{"formula": "Mg2Pt2ZnIn", "sg": "P-4m2, no. 115", "case": "at 4 GPa", "xc": "DFT-HSE06", "cell volume per atom [Å³ per atom]": 19.2}
{"formula": "Cu3AgAl4O8", "sg": "R-3m, no. 166", "xc": "DFT-HSE06", "cell volume per atom [Å³ per atom]": 10.2}
{"formula": "Fe4Pt3Ni", "sg": "C2/m, no. 12", "xc": "PET-OMat-S (machine-learned potential)", "cell volume per atom [Å³ per atom]": 13.3}
{"formula": "SrNbF6", "sg": "Fm-3m", "xc": "DFT-PBEsol", "cell volume per atom [Å³ per atom]": 20.9}
{"formula": "Pd7Cd", "sg": "Fm-3m, no. 225", "case": "+2.4% biaxial strain in the (110) plane", "xc": "DFT-r2SCAN", "cell volume per atom [Å³ per atom]": 15.8}
{"formula": "Sc2ZnSnN4", "sg": "Pm, no. 6", "xc": "DFT-PBEsol", "cell volume per atom [Å³ per atom]": 13.8}
{"formula": "VMnCo4Ga2", "sg": "R-3m, no. 166", "case": "-1.5% biaxial strain in the (0001) plane", "xc": "DFT-PBEsol", "cell volume per atom [Å³ per atom]": 11.2}
{"formula": "SbO2IF8", "sg": "P21/c, no. 14", "case": "at 6 GPa", "xc": "r2SCAN+D3(BJ)-ATM", "cell volume per atom [Å³ per atom]": 11.5, "lab value": "SbO2IF8 (P21/c) at ambient pressure: volume = 14.60 Å³/atom (diffraction)"}
{"formula": "HfSiGe2O8", "sg": "C2/m, no. 12", "case": "C2/m order with 67% unlike pairs", "xc": "DFT-PBEsol", "cell volume per atom [Å³ per atom]": 9.8}
{"formula": "HfZr3Co4Pd4In4", "sg": "P-43m, no. 215", "xc": "DFT-r2SCAN", "cell volume per atom [Å³ per atom]": 16.9}
{"formula": "Fr2PdF5", "sg": "P4/mmm, no. 123", "case": "+1% biaxial strain in the (001) plane", "xc": "DFT-PBEsol", "cell volume per atom [Å³ per atom]": 22.9}
{"formula": "Hf3NbO8", "sg": "Cmmm, no. 65", "case": "+3% uniaxial strain along [010]", "xc": "DFT-PBEsol", "cell volume per atom [Å³ per atom]": 10.7}
{"formula": "C10Br22", "sg": "P-1, no. 2", "xc": "HSE06+D3(BJ)", "remark": "doubtful: the cells may differ in a second way, such as a distortion that only some of them made, so their differences needn't come from the stated change", "cell volume per atom [Å³ per atom]": 24.5}
{"formula": "IrCo3", "sg": "Pm-3m", "xc": "r2SCAN+rVV10", "cell volume per atom [Å³ per atom]": 12.0}
{"formula": "CoNiV2Sb4", "sg": "P-3m1", "xc": "DFT-r2SCAN", "cell volume per atom [Å³ per atom]": 18.2}
{"formula": "Ga4TiO8", "sg": "C2/m, no. 12", "xc": "DFT-r2SCAN", "cell volume per atom [Å³ per atom]": 11.2}
{"formula": "TiTaCo3Ir", "sg": "R3m", "xc": "DFT-r2SCAN", "cell volume per atom [Å³ per atom]": 13.5}
{"formula": "CaZn", "sg": "P4/mmm", "xc": "DFT-r2SCAN", "cell volume per atom [Å³ per atom]": 24.4}
{"formula": "ZnAg2SiTe3S", "sg": "P1, no. 1", "xc": "DFT-r2SCAN", "cell volume per atom [Å³ per atom]": 27.3}
{"formula": "PbSnZnSe3", "sg": "I4mm", "xc": "HSEsol", "cell volume per atom [Å³ per atom]": 25.2}
{"formula": "krypton", "sg": "Fm-3m, no. 225", "xc": "r2SCAN+D3(BJ)", "cell volume per atom [Å³ per atom]": 46.3}
{"formula": "C14H18Br2At2N2", "sg": "P-1", "case": "-1.5% uniaxial strain along [100]", "xc": "DFT-PBEsol", "remark": "doubtful: the cell isn't fully relaxed", "cell volume per atom [Å³ per atom]": 13.2}
{"formula": "Fe2Ga2S5", "sg": "P63/mmc", "xc": "r2SCAN+rVV10", "cell volume per atom [Å³ per atom]": 17.1}
{"formula": "SrFe2O6", "sg": "P63/mcm, no. 193", "xc": "MACE-MPA-0 (machine-learned potential)", "remark": "not the ground state", "cell volume per atom [Å³ per atom]": 13.7}
{"formula": "Ta3PdAu2Zn6", "sg": "Cmmm, no. 65", "xc": "DFT-r2SCAN", "cell volume per atom [Å³ per atom]": 15.4}
{"formula": "hexagonal close-packed nickel", "case": "-1% biaxial strain in the (10-10) plane", "xc": "DFT-PBEsol", "cell volume per atom [Å³ per atom]": 10.3, "lab value": "unstrained Ni (Fm-3m): volume = 10.94 Å³/atom (diffraction)"}
{"formula": "NaCa2Ga4", "sg": "Immm, no. 71", "xc": "DFT-PBEsol", "cell volume per atom [Å³ per atom]": 23.0}
{"formula": "Mg2Hg6S5Se3", "sg": "P3m1, no. 156", "case": "-2.4% biaxial strain in the (11-20) plane", "xc": "DFT-PBEsol", "cell volume per atom [Å³ per atom]": 25.5}
{"formula": "BeZnGe2As4", "sg": "I-42m", "xc": "WC", "cell volume per atom [Å³ per atom]": 21.0}
{"formula": "C9H11NO3", "sg": "P1", "case": "at 1 GPa", "xc": "rVV10", "cell volume per atom [Å³ per atom]": 8.5, "lab value": "C9H11NO3 (P1) at ambient pressure: volume = 9.32 Å³/atom (173 K, diffraction)"}
{"formula": "zinc-blende SiGe", "sg": "F-43m", "xc": "MACE-MPA-0 (machine-learned potential)", "cell volume per atom [Å³ per atom]": 21.7}
{"formula": "lithium hexafluorohafnate", "sg": "P-31m, no. 162", "case": "at 3 GPa", "xc": "DFT-HSE06", "cell volume per atom [Å³ per atom]": 10.5, "lab value": "Li2HfF6 (P-31m) at ambient pressure: volume = 11.06 Å³/atom (293 K, diffraction)"}